Calculated properties

A (100)-oriented surface of GeTeU (I4/mmm) (film thickness 4.1 Å) was studied in PBEsol, where its surface energy σ equals 1.07 J/m^2.

Within EAM (force field), a (110)-oriented surface of Fe5NiPd2Pt2 (P4mm) (film thickness 7.5 Å) is found to have a surface energy σ of 2.09 J/m^2.

CsInKO4Sc (P-1) was studied in LMBJ, where its computed energy band gap equals 4.40 eV.

Hf substituting for Nb (HfNb) (4-fold site) in Nb5Si3 (Fmmm) (1/20 substitution) was studied in HSE06, where its substitution energy equals 0.12 eV.

Within MS-PBEl, a (100)-oriented surface of AgO4S (I-4) (film thickness 11.7 Å) is found to have a density of states within about 0.2 eV of the Fermi energy of 0.618 states/eV per atom.

Ir4P3N5 (P1) was studied in SevenNet-l3i5 (machine-learned potential), where its G_VRH equals 47.19 GPa, its Hill-averaged Young's modulus equals 128.7 GPa, its highest Γ-point phonon frequency of the simulation cell equals 927.9 cm-1, its excess enthalpy over a mechanical mixture of P21/c IrN2 and P21/c IrP2 equals 139.2 meV per atom, its VRH Poisson's ratio equals 0.364 and its longitudinal sound speed in the polycrystalline material equals 4.560 km s⁻¹.

Within HSE06, a neutral Y vacancy (VY) (next to 4 S and 2 Se) in AgSSeY (Cmm2) (calculated in a cell of 32 atoms) is found to have a computed largest Eg near the Fermi energy of 1.292 eV and a computed highest occupied to lowest unoccupied eigenvalue gap of 0.000 eV.

Zr3Ni (Cmcm) was studied in SevenNet-0 (machine-learned potential), where its lowest zone-center optical phonon frequency (negative if imaginary) equals 60.53 cm-1.

Within MS0, S5TeTi3 (P3m1) is found to have a density of states within about 0.4 eV of the Fermi energy of 0.318 states/eV per atom.

Within HSE06, a (100)-oriented surface of TaZn8 (I4/mmm) (film thickness 12.3 Å) is found to have a vacuum work function of 4.14 eV.

Within optB88-vdW, a (110)-oriented surface of C5NbTa2V2 (I4/mmm) (film thickness 6.5 Å) is found to have a computed energy band gap of 0.00 eV.

Within r2SCAN, Cu substituting for Zn (CuZn) in NTi3Zn (Cmcm) (25% Cu doping) is found to have a density of states within about 0.4 eV of the Fermi energy of 0.668 states/eV per atom.

Within optB86b-vdW, a (001)-oriented surface of Se3Sn2 (Pnma) (film thickness 21.4 Å) is found to have an electron affinity (EA) of 4.85 eV.

Mn3Fe3Ni4 (P4/mmm) was studied in MEAM (force field), where its incompressibility equals 166 GPa.

Sn substituting for Si (SnSi) in Rh3SiZr2 (R-3m) (1/4 substitution) was studied in PBEsol, where its density of states within about 0.4 eV of the Fermi energy equals 0.697 states/eV per atom.

Within r2SCAN, a neutral interstitial Cu atom (Cu_{i}) in O9S2U (P-1) (24-atom supercell, referenced to the pure elements) is found to have a defect formation energy of 0.45 eV.

Within PBEsol, a (001)-oriented surface of NaCl-type AsU (film thickness 14.2 Å) is found to have a vacuum work function of 3.62 eV.

Sr substituting for Ba in Ba2Nb2O7 (C2/m) (1 in 6) was studied in HISS+SOC, where its computed largest Eg near the Fermi energy equals 6.625 eV and its computed highest occupied to lowest unoccupied eigenvalue gap equals 6.625 eV.

Within PBEsol, a (11-20)-oriented slab of Cu2PdY4Zn (slab thickness ca. 7 Å, Miller indices {110} in the underlying cubic lattice, Li substitution at the outermost Cu positions) (remark: doubtful) is found to have a density of states within about 0.2 eV of the Fermi energy of 0.947 states/eV per atom.

A (010)-oriented surface of AuSe5Y6 (C2/m) (film thickness 6.1 Å) was studied in r2SCAN (remark: doubtful: it includes the strain energy of another functional's geometry), where its surface energy σ equals 0.98 J/m^2.

A (11-20)-oriented surface of CGaHf2 (P6_3/mmc) (film thickness 8.1 Å) was studied in BEEF-vdW, where its computed energy band gap equals 0.00 eV.

NaCl-type InP was studied in HSE06, where its computed energy band gap equals 0.00 eV. In the lab, InP (zincblende, F-43m) shows a band gap of 1.29 eV (300 K).

A (100)-oriented surface of CuLaNiSi2 (I-4m2) (film thickness 6.1 Å) was studied in PBEsol, where its surface energy σ equals 1.65 J/m^2.

Neutral antisite Au on the Al sublattice (AuAl) (site 2 of 3) in AgAl4Au3La2 (P-4m2) (calculated in a cell of 30 atoms) was studied in r2SCAN+SOC, where its density of states within about 0.4 eV of the Fermi energy equals 0.527 states/eV per atom.

ordered In0.5Ga0.5P (Cm) was studied in r2SCAN, where its computed Eg^dir equals 1.463 eV. Experimentally, In0.5Ga0.5P (alloy, F-43m) has a band gap of 1.9 eV (295 K).

Within PBE0, a neutral Se vacancy (VSe) (site 2 of 2) in Pb3SSe2 (P2_1/m) (calculated in a cell of 24 atoms) is found to have a computed largest Eg near the Fermi energy of 0.957 eV and a computed highest occupied to lowest unoccupied eigenvalue gap of 0.957 eV.

A (100)-oriented surface of CS3Sc4 (I4/mmm) (film thickness 7.6 Å) was studied in HISS (remark: doubtful: it includes the strain energy of another functional's geometry), where its surface energy σ equals 0.65 J/m^2.

AlInO3 (C2/m) was studied in mBJ (remark: doubtful), where its hole conductivity effective mass (directional harmonic mean) equals 3.951 m₀.

As3Ga2In4P3 (P-4m2) was studied in HSEsol, where its computed largest Eg near the Fermi energy equals 0.941 eV and its computed highest occupied to lowest unoccupied eigenvalue gap equals 0.941 eV.

Within HSE06, Sn substituting for Al (SnAl) (next to 4 As) in Al3As3InSb (Pm) (1/12 substitution) is found to have a computed largest Eg near the Fermi energy of 1.023 eV and a computed highest occupied to lowest unoccupied eigenvalue gap of 0.000 eV.

AgO2Pd (P2/m) was studied in r2SCAN-L, where its average volume per atom equals 13.4 A^3/atom.

Within HSE06, Sn substituting for Ti (SnTi) in O5Ti4 (I4/m) (1/16 substitution) (remark: doubtful: the cell isn't fully relaxed) is found to have a density of states within about 0.4 eV of the Fermi energy of 0.232 states/eV per atom.